Calculated properties

[PET-MAD-S 1.6 (machine-learned potential)] YSc2In3N6 (No. 156): atomic volume = 12 Å^3/atom
[r2SCAN+D3(BJ)] AgAl (No. 187), +2.4% biaxial strain in the (0001) plane: atomic volume = 17 Å^3/atom; vs measured: unstrained AgAl (R-3m): volume = 17.18 Å³/atom (diffraction)
[r2SCAN meta-GGA] Co3Ni2Si10 (C2/m): atomic volume = 13 Å^3/atom
[SevenNet-l3i5 (machine-learned potential)] MnP-type NiSi: atomic volume = 12 Å^3/atom; vs measured: volume = 12.15 Å³/atom (diffraction)